{"formula": "Cu2TiTe3", "sg": "C2/m", "case": "(20-1) surface", "xc": "r2SCAN+rVV10", "valence band maximum below the vacuum level [eV]": 4.83}
{"formula": "(11-20)-oriented 27R-silicon carbide surface", "measured": "SiC (cubic, F-43m): ionisation energy 7 eV (photoemission threshold)", "xc": "r2SCAN+rVV10", "valence band maximum below the vacuum level [eV]": 5.62}
{"formula": "(001)-oriented Ag2 Cd1 Si1 Te4 surface", "sg": "#121", "xc": "DFT-r2SCAN", "valence band maximum below the vacuum level [eV]": 5.11}
{"formula": "(0001)-oriented B6 Ba2 O12 Pb1 surface", "sg": "#148", "xc": "DFT-r2SCAN", "valence band maximum below the vacuum level [eV]": 5.13}
{"formula": "(102)-oriented Cd1 Mg2 O4 Zn1 surface", "sg": "#121", "xc": "DFT-r2SCAN", "valence band maximum below the vacuum level [eV]": 5.69}
{"formula": "BaSrO2", "sg": "R-3m", "case": "(10-14) surface", "xc": "r2SCAN+rVV10", "valence band maximum below the vacuum level [eV]": 3.54}
{"formula": "(100)-oriented Bi1 Cl1 Hg1 O2 surface", "sg": "#11", "xc": "r2SCAN+rVV10", "valence band maximum below the vacuum level [eV]": 6.83}
{"formula": "nickel selenite (NiSeO3)", "sg": "#62", "case": "(001) face", "xc": "r2SCAN+U", "valence band maximum below the vacuum level [eV]": 6.63}
{"formula": "(001)-oriented Cr8 Lu1 O48 Te8 Y7 surface", "sg": "#2", "xc": "r2SCAN+U", "valence band maximum below the vacuum level [eV]": 6.18}
{"formula": "(11-20)-oriented Mg8 N6 Zn1 surface", "sg": "#193", "xc": "DFT-r2SCAN", "valence band maximum below the vacuum level [eV]": 3.35}
{"formula": "chromium sulfur bromide (CrSBr)", "sg": "#59", "case": "(001) face", "xc": "r2SCAN+rVV10", "valence band maximum below the vacuum level [eV]": 6.42}
{"formula": "CuSCN", "sg": "P63mc", "case": "(11-20) surface", "measured": "CuSCN (beta-CuSCN, P63mc): ionisation energy 5.72 eV (film, synchrotron photoelectron spectroscopy)", "xc": "DFT-r2SCAN", "valence band maximum below the vacuum level [eV]": 5.08}
{"formula": "LiVO3", "sg": "P21/c", "case": "(011) surface", "xc": "r2SCAN+rVV10", "valence band maximum below the vacuum level [eV]": 8.54}
{"formula": "(130)-oriented Ge4 Li12 Na3 O16 Rb1 surface", "sg": "#87", "xc": "DFT-r2SCAN", "valence band maximum below the vacuum level [eV]": 3.42}
{"formula": "TiSn2O6", "sg": "P-421m", "case": "(110) surface", "xc": "DFT-r2SCAN", "valence band maximum below the vacuum level [eV]": 7.80}
{"formula": "SrAg2GeSe4", "sg": "I222", "case": "(010) surface", "xc": "r2SCAN+rVV10", "valence band maximum below the vacuum level [eV]": 5.31}
{"formula": "(110)-oriented chalcopyrite zinc silicon arsenide surface", "sg": "#122", "xc": "DFT-r2SCAN", "valence band maximum below the vacuum level [eV]": 5.38}
{"formula": "Cu2InBS4", "sg": "I-42m", "case": "(102) surface", "xc": "DFT-r2SCAN", "valence band maximum below the vacuum level [eV]": 5.37}
{"formula": "(010)-oriented Al2 Ge1 Mg1 N4 surface", "sg": "#31", "xc": "DFT-r2SCAN", "valence band maximum below the vacuum level [eV]": 4.91}
{"formula": "(11-3)-oriented Hf7 O16 Zr1 surface", "sg": "#2", "xc": "DFT-r2SCAN", "valence band maximum below the vacuum level [eV]": 6.84}
{"formula": "(11-20)-oriented Bi6 O12 Te1 surface", "sg": "#148", "xc": "DFT-r2SCAN", "valence band maximum below the vacuum level [eV]": 5.26}
{"formula": "calcium orthostannate (Ca2SnO4)", "sg": "#55", "case": "(111) face", "xc": "DFT-r2SCAN", "valence band maximum below the vacuum level [eV]": 5.03}
{"formula": "copper(II) pyroarsenate (Cu2As2O7)", "sg": "#15", "case": "(110) face", "xc": "DFT-r2SCAN", "valence band maximum below the vacuum level [eV]": 6.92}
{"formula": "(100)-oriented Mg1 O3 Zn2 surface", "sg": "#36", "xc": "DFT-r2SCAN", "valence band maximum below the vacuum level [eV]": 6.47}